Simulation summary

* Mn9Pd10Ge8 (R3m): r2SCAN meta-GGA magnetization M 1.28 μB per atom
* Li3GaF6 (Ia-3): HSE06 hybrid DFT calculated band gap 9.12 eV
* Pd5B2 (C2/c), (100) surface, slab: large: BEEF-vdW, on RPBE's structures H adsorption energy (BEEF-vdW) -0.03 eV, S adsorption energy (BEEF-vdW) -1.18 eV, ΔE_H* − ΔE_S* from BEEF-vdW 1.14 eV
* Cu6IrO8 (P-1): r2SCAN meta-GGA maximum local magnetic moment 0.59 μ_B, magnetization 0.07 T, abs((N_↑ − N_↓)/(N_↑ + N_↓)) at EF 100 %
* PtCuZn2 (I4/mmm): r2SCAN+rVV10 magnetization M 0.00 μB per atom
* InTaO3 (C2/m): r2SCAN meta-GGA E_form -2.42 eV atom⁻¹
* GeNb4Se8 (R3m): r2SCAN+rVV10 (remark: the magnetic order is undecided) magnetization M 0.00 μB per atom
* Mo2TcGe3Si3 (Pnma), interstitial H: r2SCAN meta-GGA binding energy of a single interstitial H atom -1.30 eV, ΔV on adding one H atom 3.5 Å^3, ΔM_tot of the cell on adding one H atom 0.00 μ_B
* Ca2Al2O5 (Pmna), (111) surface: r2SCAN meta-GGA (remark: perhaps lowered by a distortion) specific surface energy 0.73 J m-2
* RbCu9ZnMnSb4S13 (C2): HSE06 hybrid DFT E_form -0.45 eV atom⁻¹
* Y6CrO12 (R-3): r2SCAN meta-GGA magnetization M 0.00 μB per atom
* perovskite YFeO3: r2SCAN+U calculated density 5.67 g/cm3, energy relative to competing phases -12 meV per atom [experiment: density 5.667 g/cm³ (perovskite, from unit-cell volume)]
* CsAlTe2 (I4/mcm): r2SCAN+rVV10 calculated density 4.72 g/cm3, energy relative to competing phases 20 meV per atom, atomisation energy per atom 3.36 eV atom⁻¹
* BaCdSiSe4 (I222): r2SCAN+rVV10 calculated density 4.82 g/cm3, energy relative to competing phases 25 meV per atom, atomisation energy per atom 3.90 eV atom⁻¹
* Hf2Zr4Ru5Pd2Ag2 (I4/mmm): r2SCAN meta-GGA bulk elastic modulus 171 GPa
* Sr2Sc2O5 (C2/m): r2SCAN+U, at the ground state's structure estimated energy separation from the Ce³⁺ 5d state to the conduction band minimum 0.52 eV
* K2Ge2O5 (P2_1/c): HSE06 hybrid DFT calculated Eg^dir 4.94 eV, calculated band gap including spin-orbit coupling 4.94 eV, calculated density 3.12 g/cm3, energy relative to competing phases 6 meV per atom
* CaSe (R-3m), (01-18)-oriented surface: r2SCAN meta-GGA specific surface energy 0.63 J m-2
* CdGeN2 (I-42d): HSE06 with spin-orbit coupling where it matters, at 300 K density of states effective mass of holes calculated with the HSE06 hybrid functional 1.55 m0
* TlLa4AlTiTa4O20 (P-1): r2SCAN meta-GGA calculated density 6.72 g/cm3, atomisation energy per atom 6.98 eV atom⁻¹
* ThZnAsN (P4/nmm): r2SCAN+rVV10 shear modulus 50 GPa, modulus of elasticity in tension 125 GPa
* chalcopyrite ZnSnN2: HSE06 hybrid DFT calculated Eg^dir 1.19 eV, calculated band gap including spin-orbit coupling 1.19 eV
* MgAl2SnN4 (Pc): HSE06 hybrid DFT calculated band gap 3.52 eV
* Ag3Zn2Al (P2_1/m): r2SCAN meta-GGA volume 15.8 Å³ per atom
* FeSb2 (Pnnm): r2SCAN meta-GGA equilibrium crystal shape (ECS) elongation 1.22, flatness of the Wulff polyhedron 1.05, Wulff area ratio A_{hkl}/A_total for the dominant form 36 %, Wulff-shape surface energy Σγ_hkl A_hkl/ΣA_hkl 0.83 J m-2, formation energy ΔEf for a 5 nm crystallite 0.215 eV atom⁻¹
* MgCu3 (R3m), (0001) surface: r2SCAN meta-GGA (remark: on the first side of (0001), C nearest to Cu, O to Mg) r2SCAN E_act for surface dissociation of CO2 (gas-phase initial state) 0.11 eV
* inverse spinel Mg2SnO4 (Imma): the study of doping limits (r2SCAN, against HSE06's band edges) EF − EV at the p-type doping limit 1.85 eV, depth of the n-type pinning level below the bottom of the conduction band 0.04 eV
* CaCdBe2F8 (I-4), ion: Mn2+, site: Ca: a hybrid's calculation of manganese's light (HSE06 ΔSCF on r2SCAN+U's structure, scaled to measurement) Mn²⁺ emission energy 2.6 eV
* CsZr6Te2 (I4/mmm): GGA-PBEsol E_form -0.48 eV atom⁻¹
* RbSc4Zr3N8 (P6_3/mmc): r2SCAN meta-GGA magnetization M 0.00 μB per atom
* TiAg3 (P6_3/mmc): OFR2 calculated density 9.23 g/cm3, DOS at the Fermi level 0.53 per eV per atom
* MnFeB (Fmmm), (301)-oriented surface: r2SCAN meta-GGA WF 4.26 eV